Calculated properties

monoclinic copper germanium sulphide
functional: HSE06
calculated direct band gap: 1.151 eV
lab value: band gap = 1.65 eV (powder, 295 K, quantum-efficiency edge)

rhombohedral PbSnSSe(112̄0) surface in R3m, 4.3 Å film
functional: optB88-vdW
CBM depth below vacuum: 3.60 eV

monoclinic CdMgCl₄ in C2/m, two-dimensional (2D) nanosheet, 5 layers
functional: r2SCAN+D3(BJ)-ATM
calculated direct band gap: 4.711 eV

marcasite-type iron diselenide(100) surface, 4.7 Å film
functional: PBE
remark: doubtful
work function: 4.49 eV

orthorhombic ZrPtSi₂(100) surface in Pmn2₁, 8.1 Å film
functional: PBEsol
work function: 4.18 eV

BeZn2SSe2 in P3m1, (11-20) surface, 9.5 Å film
functional: r2SCAN
specific surface energy: 0.30 J m-2

RuIr in P-6m2, (11-20) surface, 6.8 Å film
functional: LDA
remark: doubtful: it includes the strain energy of another functional's geometry
specific surface energy: 4.20 J m-2

MnFeCo2 in Immm
functional: PBEsol
DOS near EF (about ±0.2 eV): 1.040 states/eV per atom
⟨vF⟩: 2.759 10⁵ m/s
spin polarisation near the Fermi level: -5.86 %
maximum site-projected spin moment: 2.709 μB

monoclinic ZrWO₄ in Pc
functional: PET-OMat-S (machine-learned potential)
compression modulus: 212 GPa

rock-salt AgCl in Fm-3m, neutral Cl vacancy, 32-atom cell, Ag-rich
functional: LDA
defect formation enthalpy ΔHf: 0.54 eV

rhombohedral HfNbCN in R3m, substitutional O on the C site (OC), 1 in 7
functional: r2SCAN
DOS near EF (about ±0.4 eV): 0.333 states/eV per atom

rhombohedral InGaSeTe in R3m, two-dimensional (2D) nanosheet, 2 layers
functional: PBE+D3(BJ)
average distance from each atom to its closest neighbor: 2.635 angstrom
thickness excluding van der Waals radii: 13.54 angstrom
average layer spacing d_avg: 8.304 angstrom

AlGaMgO4 in R3m, neutral Al-on-Ga antisite, 28-atom cell, from the pure elements
functional: LDA
defect formation enthalpy ΔHf: -3.31 eV

Ca2PbF6 in P-3m1, (10-10) surface, 7.0 Å film
functional: RPBE
calculated direct band gap: 5.101 eV

trigonal LiIn₂ in P3̄m1
functional: PBE
lattice constant a: 3.332 angstrom
cell length c: 7.201 angstrom
mass per unit volume: 5.672 g/cc
average distance from each atom to its closest neighbor: 2.988 angstrom
shortest interatomic contact: 2.988 angstrom

dhcp Pd in P63/mmc, (10-10) surface, 4.7 Å film
functional: PBE
work function: 5.25 eV
lab value: Pd (Fm-3m): work function = 4.98 eV (mean value over faces)

rhombohedral ScInO₃(0001) surface in R3̄, 14.3 Å film
functional: r2SCAN
CBM depth below vacuum: 2.90 eV

orthorhombic Sc₂AlN₃(001) surface in Immm, 18.5 Å film
functional: LDA
CBM depth below vacuum: 3.13 eV

stishovite (silicon(IV) oxide) in P4₂/mnm, (001) surface, 5.4 Å film
functional: MACE-MPA-0+D3(BJ) (machine-learned potential)
specific surface energy: 1.23 J m-2
lab value: SiO2 (phase not stated): mean surface energy = 0.307 J/m² (silica)

Al3Ni in Pm-3m, (111) surface, 8.9 Å film
functional: PBE
average distance from each atom to its closest neighbor: 2.610 angstrom
film thickness measured between the outermost atomic centers: 6.814 angstrom
shortest interatomic contact: 2.545 angstrom

Sn2S3Se in Pm, sheet, 2 layers
functional: rev-vdW-DF2
remark: doubtful
CBM depth below vacuum: 5.89 eV

cubic Laves phase CaIr₂, neutral interstitial B (Bᵢ), 24-atom cell, Ca-rich
functional: r2SCAN
remark: doubtful: it includes the strain energy of another functional's geometry
defect formation enthalpy ΔHf: 1.74 eV

O3-type sodium thiochromite(112̄0) surface in R3̄m, 7.1 Å film
functional: PBEsol
maximum site-projected spin moment: 2.693 μB

spinel dicobalt silicate
functional: PBEsol
DOS near EF (about ±0.4 eV): 0.569 states/eV per atom
spin polarisation near the Fermi level: -97.01 %
maximum site-projected spin moment: 2.576 μB
lab value: Co2SiO4 (Pnma): ordered moment = 3.9 μB (for Co, 4.2 K, Co1 (4a) site, neutron diffraction)

Sb₂Se₂Te, substitutional Si on the Sb site (SiSb) (next to 6 Se) in a sheet, under -1.6% of biaxial strain in its plane, 12.5% Si
functional: PW91
remark: doubtful
total spin moment per cell: 0.314 μB
maximum site-projected spin moment: 0.049 μB

monoclinic CoAuAs₂S₂ in P2₁
functional: MACE-MPA-0 (machine-learned potential)
lowest optical phonon frequency at Γ (imaginary shown as negative): 82.99 cm^-1

AuGa in Pnma, (001) surface, 9.7 Å film
functional: PBE
average distance from each atom to its closest neighbor: 2.657 angstrom
film thickness measured between the outermost atomic centers: 8.620 angstrom
shortest interatomic contact: 2.622 angstrom

hexagonal NaCuAs(112̄0) surface in P6₃/mmc, 6.1 Å film
functional: r2SCAN
DOS near EF (about ±0.2 eV): 1.202 states/eV per atom

cubic aluminium nitride in F4̄3m
functional: WC
remark: doubtful: it includes the strain energy of another functional's geometry
E_form: -1.49 eV per atom
lab value: AlN (P63mc): formation enthalpy = -318 kJ/mol (298 K, Kubaschewski thermochemical tables)

GeSSe, two-dimensional (2D) nanosheet
functional: PBE
remark: doubtful
ionization energy: 6.05 eV

hexagonal Pr₂Ni₂I in P6₃/mmc
functional: LDA
magnetic moment per atom: 0.96 μB/atom

cadmium monoxide, (101̄0)-oriented film, about 12 Å thick, with Mg for the outermost Cd
functional: r2SCAN
CBM depth below vacuum: 4.45 eV